First-principles data

We ran r²SCANh on monoclinic AlNbO4 (C2/m, No. 12) and found that its calculated VBM–CBM gap is 4.95 eV.
When monoclinic cesium cadmium iodide CsCdI3 (C2/m, No. 12) is calculated with HSE06, the calculated VBM–CBM gap is 4.05 eV.
When HgSe (F-43m) is measured, the band gap is 0.0 eV (zero-gap material). When tetragonal mercury selenide HgSe (P43, No. 78) is calculated with HSE06, the calculated VBM–CBM gap is 2.33 eV.
We ran r2SCAN on tetragonal barium rhodium antimonide BaRh2Sb2 (I4/mmm, No. 139) and found that its calculated VBM–CBM gap is 0.00 eV.
When triclinic PtBrCl (P-1, No. 2) is calculated with DD-r²SCANH with spin-orbit coupling, the calculated VBM–CBM gap is 2.47 eV.
We ran HSE06 with spin-orbit coupling on cubic lithium bismuth telluride LiBiTe2 (Fd-3m, No. 227) and found that its calculated VBM–CBM gap is 0.87 eV.
When monoclinic silver zirconium selenide Ag2ZrSe3 (C2/m, No. 12) is calculated with HSE06, the calculated VBM–CBM gap is 1.04 eV.
When monoclinic Bi3Al2Te3Br6Cl3 (Cm, No. 8) (non-spin-polarized) is calculated with r²SCAN+D4, the calculated VBM–CBM gap is 1.91 eV.
We ran PBE+U on orthorhombic cesium nickel oxide CsNiO2 (Cmce, No. 64) and found that its calculated VBM–CBM gap is 1.60 eV.
We ran HSE06 on cubic lithium niobium oxide Li3NbO4 (P-43m, No. 215) and found that its calculated VBM–CBM gap is 7.14 eV.
We ran HSE06 on monoclinic RbGe3AsS5 (Cc, No. 9) and found that its calculated VBM–CBM gap is 2.07 eV.
When YCuS2 (R-3m) is calculated with PBE, the calculated VBM–CBM gap is 1.83 eV.
When Rb2BaMo2O8 (R-3m) is measured, the optical gap is 4.4 eV (UV/Vis-NIR absorption edge). We ran HSE06 on rhombohedral rubidium barium molybdenum oxide Rb2BaMo2O8 (R-3m, No. 166) and found that its calculated VBM–CBM gap is 6.03 eV.
When ZrFe4Co6Au (P4/mmm) is calculated with PBE, the calculated VBM–CBM gap is 0.00 eV.
We ran r2SCAN on cubic KLi2Bi intermetallic (Fm-3m, No. 225) and found that its calculated VBM–CBM gap is 1.25 eV.
We ran HSE06 on monoclinic sodium indium thorium oxide Na3InThO5 (Cm, No. 8) and found that its calculated VBM–CBM gap is 3.99 eV.